Calculated properties

Q: What does r²SCAN give for TaNbP₂ (tantalum niobium phosphide) (No. 44) (biaxially strained by -2.4% in the (010) plane)?
A: The theoretical band gap is 0.00 eV.

Task: estimate the r²SCAN result for Cs₂TaNbO₆ (cesium tantalum niobium oxide) (No. 25) (biaxially strained by -1.2% in the (001) plane).
Answer: volume 18.0 Å³/atom

Q: What does MACE-MPA-0 (machine-learned potential) give for Li₂VSe₂ (lithium vanadium selenide) (No. 115)?
A: The lowest optical phonon at the zone centre (negative if imaginary) is 87.75 cm⁻¹.

Q: What does LDA give for Ga₄Al₂P₃Bi₃ (No. 115)?
A: The formation energy is -0.14 eV/atom.

Q: What does MS2 give for rock salt ZnTe (No. 225)?
A: The density of states within about 0.2 eV of the Fermi level is 0.469 states/eV per atom and the mean Fermi velocity is 6.898 10⁵ m/s.

Q: What does revPBE give for L12 Ag3Au (Pm-3m)?
A: The theoretical band gap is 0.00 eV.

Task: estimate the SevenNet-l3i5 (machine-learned potential) result for VTi₂Si₆ (vanadium titanium silicide) (No. 69).
Answer: formation energy -0.42 eV/atom

Task: estimate the PBEsol result for Cs2AgScF6 (Fm-3m).
Answer: volume 17.7 Å³/atom

Task: estimate the PBE+D3(BJ) result for α-LiAlO₂ (remark: without LO-TO splitting).
Answer: highest zone-center phonon 735 cm-1

Q: What does PET-OMat-S (machine-learned potential) give for PtNi₃SiGe₃ (No. 6)?
A: The bulk modulus is 140 GPa.

Q: What does PBEsol give for BaMnSb2 (I4/mmm) (at 4 GPa)?
A: The largest spin moment on one atom is 3.474 μB.
As measured, BaMnSb2 (I4/mmm) has an ordered moment of 3.95 μB (for Mn, at 4 K, by neutron diffraction, on a single crystal).

Q: What does r²SCAN give for Ge7Si (Cmm2) (+1% biaxial strain in the (001) plane)?
A: The longest distance from Ge to its first shell of neighbours is 2.492 Å and the strain normal to the (001) plane is -0.363 %.

Task: estimate the PBE result for zinc blende CdO (biaxially strained by -2% in the (110) plane).
Answer: energy relative to the unstrained cell 4.606 meV/atom and mean in-plane stress, positive in tension -2.053 GPa

Task: estimate the r²SCAN result for InSc3O6 (Pm) (at 2 GPa).
Answer: electron effective mass 0.53 m_e

Task: estimate the PBE0 result for CdZnTe₂ (cadmium zinc telluride) (No. 156).
Answer: theoretical band gap 2.18 eV

Q: What does r²SCAN give for Mg3Sb2 (P-3m1)?
A: The lowest optical phonon at the zone centre (negative if imaginary) is 77.59 cm⁻¹.